Simulation summary

When Ag4S3O3 (P1) (biaxial ε∥ = -1%, (100) plane) is calculated with r²SCAN, the atomic volume is 17 A^3/atom.
We ran PET-OMAD-S (machine-learned potential) on TiSi2-type titanium digermanide and found that its atomic volume is 15 A^3/atom. In experiments on it, the volume is 15.97 Å³/atom (diffraction).
When Sc2MoB6 (P6/mmm) is calculated with TM, the atomic volume is 9 A^3/atom.
When RbCsMgBrCl3 (I4mm) (biaxial ε∥ = +3%, (001) plane) is calculated with GGA-PBEsol, the atomic volume is 32 A^3/atom.
When Rb2H2Te (C2/c) (+1.6% biaxial strain in the (100) plane) is calculated with r²SCAN, the atomic volume is 32 A^3/atom.
We ran r²SCAN on W3Nb (Cmcm) and found that its atomic volume is 16 A^3/atom.
We ran r2SCAN+SOC on InCu3 (P-6m2) and found that its atomic volume is 15 A^3/atom.
We ran GGA-PBEsol on PdGa2 (I4/mcm) and found that its atomic volume is 16 A^3/atom.